First-principles data

1. HfTa3Nb3C7 [R3m], at 5 GPa: r²SCAN theoretical band gap 0.00 eV
2. O4 Si1 W1 [I41md], I41md-type ordering: HSE12s theoretical band gap 2.09 eV
3. Mo1 Nb2 Ni1 Ti2 [P4mm], +3% biaxial strain parallel to (110), zero out-of-plane strain: HISS theoretical band gap 0.00 eV
4. Ge2 Ni7 V1 [I4/mmm]: TASK theoretical band gap 0.00 eV
5. barium ruthenate (BaRuO3) [P21/m]: HSE theoretical band gap 1.45 eV
6. Rb2AgLaCl6 [Fm-3m]: HSE06@PBE theoretical band gap 4.84 eV
7. Ce1 Cu2 K2 S4 [C2/m]: HSE theoretical band gap 1.50 eV
8. Nb1 S6 Se4 Sn4 [P3m1], sheared by +2.4% between the [11-20] and [1-100] axes: HSE06+D3(BJ) theoretical band gap 0.00 eV
9. C14H6Br2O2 [P-1], pressure: 4 GPa: DFT-LDA theoretical band gap 0.96 eV
10. Au1 Ni8 Pd1 Sn2 [P3m1]: r²SCAN theoretical band gap 0.00 eV
11. In8As7Sb [R3], -3% uniaxial strain along [11-20]: PBEsol+D3 theoretical band gap 0.00 eV
12. N2 Si2 Ti3 V1 [P-3m1], at the lattice parameters of Ti3VAl2N2: N12 theoretical band gap 0.00 eV
13. Ba2 Cu1 Pt3 Sn4 [P-4m2], +4.5% [001] uniaxial strain: HSE theoretical band gap 0.00 eV
14. Ti3Cu4 [I4/mmm]: BEEF-vdW theoretical band gap 0.00 eV
15. W1 Y2 [I4/mmm], pressure: 4 GPa: r²SCAN theoretical band gap 0.00 eV
16. Al2 Cu1 Ni1 [Imm2], (001) biaxial strain, ε = +2%: r²SCAN theoretical band gap 0.00 eV
17. Ag1 Au2 Ba4 Bi1 [R3m], R3m atomic arrangement with 50% mixed pairs: HSE12s theoretical band gap 0.00 eV
18. La3 Lu1 O9 Y2 [P3m1], (10-10) biaxial strain, ε = -1.5%: r²SCAN theoretical band gap 3.78 eV
19. chalcopyrite cadmium silicon phosphide: GGA-PBEsol theoretical band gap 1.25 eV; vs experimental value: band gap = 2.2 eV
20. double perovskite La2CoPtO6, alternating spin-up and spin-down (001) planes: HSE theoretical band gap 2.89 eV
21. B4 V3 [Immm], +3% [001] uniaxial strain: optB88-vdW theoretical band gap 0.00 eV
22. C10H6Se2 [P-1], pressure: 1.5 GPa: HSE06+D3 theoretical band gap 2.85 eV
23. Al3 Nb1 Ru2 [P4/mmm]: WC theoretical band gap 0.00 eV
24. Au3 La2 O6 Y1 [C2/m]: LDA+U theoretical band gap 2.45 eV
25. O1-NiO2 [P-3m1]: HSE06+D3 theoretical band gap 2.66 eV
26. PuSe2 [P4/nmm], +0.5% biaxial strain in the (001) plane: HSE theoretical band gap 0.00 eV
27. wurtz-stannite AgCd2GaS4, -3.6% [001] uniaxial strain: HSE12s theoretical band gap 2.47 eV; vs experimental value: unstrained AgCd2GaS4 (Pmn21): band gap = 2.15 eV (300 K)
28. La1 Pb2 Pt1 Si1 [I4mm], +2.4% [110] uniaxial strain: HSE12 theoretical band gap 0.00 eV
29. double perovskite barium iron molybdate, (110) biaxial strain, ε = -1.6%: PBEsol+DMFT theoretical band gap 0.00 eV
30. Cd2HgSeTe2 [Imm2], on the lattice of Pb2HgSeTe2: HSE theoretical band gap 0.00 eV
31. RbLiCuAs [P21/m], +2% biaxial strain in the (001) plane: evGW0@PBEsol theoretical band gap 1.03 eV
32. Na2ScCrO4 [P2/m]: HSE12s theoretical band gap 5.25 eV